Formula	Space group	System	Method	Result	expt.
Zr8Mg(0 4 1)	Cmcm, #63	-	DFT-r2SCAN	work function 3.48 eV	-
CdAg2Pm	Fm-3m, #225	-	DFT-r2SCAN	cell volume per atom 21.9 A^3/atom	-
LuLi3Br6	C2, #5	-	DFT-r2SCAN	cell volume per atom 26.1 A^3/atom	-
Ba4GeAs4	P-43n, #218	-	DFT-HSE06	calculated VBM–CBM gap 1.47 eV	-
Zn4MgTe5	P3m1, #156	-	DFT-HSE06	calculated direct gap E_g^dir 2.27 eV; calculated E_g^SOC 1.97 eV	-
Ba3Ge5(2 2 1)	Cmcm, #63	-	DFT-r2SCAN	work function 2.31 eV	-
Y2B4C	Immm, #71	-	DFT-r2SCAN	K_0 165 GPa	-
MgNiGe2O6	C2/c	-	r2SCAN+U, with faces that a learned potential relaxed and DFT didn't	formation energy of a 5 nm nanoparticle from MLIP-relaxed slabs (no DFT relaxation) -1.940 eV per atom	-
HfNi2Si(1 0 1)	Pnma, #62	-	DFT-r2SCAN	adsorption energy of intact H2S (r²SCAN) -1.00 eV	-
SrFe2P4O14(1 1 0)	P-1, #2	-	DFT-r2SCAN	surface energy per unit area 1.00 J/m^2	-
alpha-LiAlO2	R-3m	-	r2SCAN+rVV10	formation energy from the elements -3.01 eV per atom	LiAlO2 (phase not stated): formation enthalpy = -1190 kJ/mol (298 K)
Sb8Se9S3	P-1, #2	-	DFT-HSE06	calculated direct gap E_g^dir 1.57 eV	-
tetragonal VLaO4	-	substitutional Hf on the vanadium site	r2SCAN, against HSE06's band edges	donor CTL below the CB minimum 3.56 eV; defect-related photoluminescence (PL) peak energy 2.43 eV; classical capture barrier height in the configuration coordinate diagram 1.49 eV	-
Hg4MgTe5(0 0 1)	I-4m2, #119	-	DFT-r2SCAN	surface energy per unit area 0.14 J/m^2	-
wurtzite-derived ZnSiN2(0 1 0)	-	-	r2SCAN+rVV10	surface energy per unit area 2.48 J/m^2	-
LaAsSe	Pnma, #62	-	DFT-r2SCAN	magnetic moment 0.00 μB/atom	-
Ti3Mn2O8	C2/m, #12	-	r2SCAN+U+rVV10	magnetic moment 0.00 μB/atom	-
WO3	Pbcm, #57	-	DFT-HSE06	cell volume per atom 13.9 A^3/atom	WO3 (P21/c): volume = 13.22 Å³/atom (diffraction)
ZrAl3-type InPd3(1 1 6)	I4/mmm, #139	-	DFT-r2SCAN	surface energy per unit area 1.47 J/m^2	-
1T-PtSe2	P-3m1, #164	-	vdW-DF-cx	magnetic moment 0.00 μB/atom	-
InK3P2	Ibam, #72	-	DFT-r2SCAN	energy cost of the most favourable interchange of two atoms of different species 2.05 eV	-
B2 MoW	-	-	DFT-r2SCAN	cell volume per atom 15.8 A^3/atom	-
Ru2Y3La2	C2/c, #15	-	DFT-HSE06	theoretical density 6.40 g/cm3; decomposition energy (negative if stable) -15 meV per atom	-
scheelite-type MoCaO4(0 0 1)	-	-	r2SCAN+rVV10	electron affinity E_ea calculated with a semilocal XC functional 4.00 eV; semi-local DFT ionization potential (IP) 7.78 eV	-